Crystal, Space group, Theory, Result, measured
CaMnF6, R-3, r2SCAN+U, swelling on filling with Li 6.2 %; mean voltage on filling with Li 4.26 V; mean binding energy of Li in the voids 4.26 eV per atom; Li atoms taken up per formula unit 1; energy above rivals once filled with Li 53 meV per atom, -
Cs2Li3GaS4, #21, GGA-PBE, density 3.30 g/cm³; energy above competing phases -39 meV/atom; cohesive energy 3.37 eV/atom, -
ScAl, Cmcm, GGA-PBE, net magnetic moment 0.10 μB per atom, -
Cs3Ca2Br7, #139, r2SCAN0, computed band gap 6.62 eV, -
Ag2TaNbO6, #146, r2SCANh, computed band gap 3.20 eV, -
LuOI, #129, r²SCAN, volume 23.6 Å³ per atom, "volume = 22.80 Å³/atom (293 K, diffraction)"
Mn5Co8Ge3, R-3m, r²SCAN, net magnetic moment 1.44 μB per atom, -
Y3C4S, #123, r²SCAN, net magnetic moment 0.00 μB per atom, -
Zr2OCl, P-3m1, r2SCAN+rVV10, formation energy -2.05 eV per atom, -
CrRhPt2, #123, GGA-PBE, volume 14.5 Å³ per atom, -
K4Ta3NbO12, Im-3m, HSE06, computed least direct gap 3.39 eV, -
Li2PdSn, #216, r²SCAN, formation energy -0.59 eV per atom, -
orthorhombic Sb2S3, -, r²SCAN, net magnetic moment 0.00 μB per atom, -
BaLu2SnO6, R3, HSE06, computed band gap 5.14 eV, -
Cs2NaCeBr6, Fm-3m, r²SCAN, density 3.92 g/cm³; energy above competing phases 0 meV/atom; cohesive energy 3.54 eV/atom, -
NaLiOs2O6, #190, r²SCAN, density 6.84 g/cm³; cohesive energy 5.03 eV/atom, -
YbFe4Ge2, #136, r²SCAN, volume 15.2 Å³ per atom, volume = 14.47 Å³/atom (diffraction)
MoO2Br2, #42, rev-vdW-DF2, density 4.22 g/cm³; energy above competing phases -29 meV/atom, -
MnTi2I6, #164, r2SCAN+U+rVV10, largest atomic moment 4.63 μB; magnetisation 0.00 T; lead of parallel spins over the best other order -6 meV per magnetic atom, -
RbCoF4, #39, r2SCAN+U, formation energy -2.52 eV per atom, -
Sr2Hf2Ta2O11, #15, HSE06, volume 12.6 Å³ per atom, -
Li6CuO2(O2)4, Cm, GGA-PBE, net magnetic moment 0.05 μB per atom, -
Mg3MnTe4, #115, r2SCAN+rVV10, net magnetic moment 0.00 μB per atom, -
SrZnHf2O6, #146, HSEsol, formation energy -3.10 eV per atom, -
TlPb2SbO4, Pmm2, r2SCAN+rVV10, computed least direct gap 1.34 eV, -
NaLi3Au2Bi2, #6, r²SCAN, formation energy -0.45 eV per atom, -
Ba7Mo2Tc4O21, #166, r2SCAN+U, density 6.79 g/cm³, -
Cr2OCl2, #12, r2SCAN+U, formation energy -1.42 eV per atom, -
CsTaN2, #62, GGA-PBE, formation energy -0.92 eV per atom, -
Mo2O3(PO4)2, #12, r2SCAN+U, computed least direct gap 2.08 eV, -
LuBiF6, P-6, r²SCAN, density 7.46 g/cm³; energy above competing phases 30 meV/atom; cohesive energy 4.96 eV/atom, -
Zr2Mn3Ni, #166, r²SCAN, computed band gap 0.00 eV, -